Crystal & Symmetry & System & Theory & Remark & Result & measured \\
\hline
CaPbTe$_2$ & P4/mmm, no. 123 & - & GLLB-SC & - & computed energy gap 1.81 eV & - \\
Gd3RhGeSi & Pnma & - & PBE+U & - & maximum local spin moment 6.960 μB & - \\
CrVS$_4$ & Imma, no. 74 & at a pressure of 2 GPa & CHGNet 0.3.0 (machine-learned potential) & - & volume 16.8 A^3/atom & - \\
hcp metallic silver & P6$_3$/mmc, no. 194 & (0001) in-plane biaxial strain of +1.5% & GGA-PBEsol & - & volume 17.0 A^3/atom & unstrained Ag (P63/mmc): volume = 17.81 Å³/atom (diffraction) \\
FePtNi$_2$ & Pmma, no. 51 & - & PET-OMat-S (machine-learned potential) & - & Hill-averaged shear modulus G$_H$ 92.75 GPa; E$_{Hill}$ 236.1 GPa; Hill-averaged Poisson ratio 0.273; speed of sound (longitudinal, polycrystalline) 4.910 km/s; transverse sound velocity v$_t$ of the polycrystalline aggregate 2.745 km/s; θ$_D$ from elastic constants 392.8 K & - \\
CsSrVO$_4$ & P2$_1$2$_1$2$_1$, no. 19 & - & r²SCAN & - & maximum local spin moment 0.000 μB & - \\
Mn$_4$Sb$_2$O$_9$ & Pbam, no. 55 & - & r²SCAN & - & net spin moment 1.07 μB per atom & - \\
GaAl$_5$N$_5$P & P3m1, no. 156 & - & PET-OMAD-S (machine-learned potential) & - & bulk modulus 162 GPa & - \\
Rh & Fm-3m & - & GGA-PBEsol & - & volume 13.6 A^3/atom & volume = 13.75 Å³/atom (diffraction) \\
Ca$_4$GeBr$_4$ & P-43m, no. 215 & - & GGA-PBE & - & ΔH$_f$ -1.48 eV atom⁻¹ & - \\
GeSc2Se2Te2 & - & sheet & PET-OMat-S (machine-learned potential) & - & softest optical mode frequency at q = 0 (negative if unstable) 18.02 1/cm & - \\
EuPdAgAs$_2$ & P4/nmm, no. 129 & - & MACE-MPA-0 (machine-learned potential) & without LO-TO splitting & highest optical phonon frequency at Γ 196 1/cm & - \\
ordered Sn$_{0.5}$Ge$_{0.5}$Se & Pmn2$_1$, no. 31 & - & HSE & - & computed energy gap 1.02 eV & - \\
MgAu$_2$SiS$_4$ & - & freestanding sheet & GGA-PBE & - & cell parameter a 6.428 Å; length of lattice vector b 7.706 Å; average nearest-neighbor distance ⟨d$_{NN}$⟩ 2.245 Å; vertical distance between the top and bottom atoms 5.000 Å & - \\
wurtzite indium monoantimonide & - & - & PET-MAD-S 1.6 (machine-learned potential) & without LO-TO splitting & highest optical phonon frequency at Γ 176 1/cm & InSb (zincblende, F-43m): highest zone-centre phonon = 179.6 cm⁻¹ (300 K, polarized micro-Raman) \\
GaSbSeTe$_2$ & - & freestanding sheet & HSE06@PBE & doubtful & conduction band minimum below the vacuum level 4.86 eV & - \\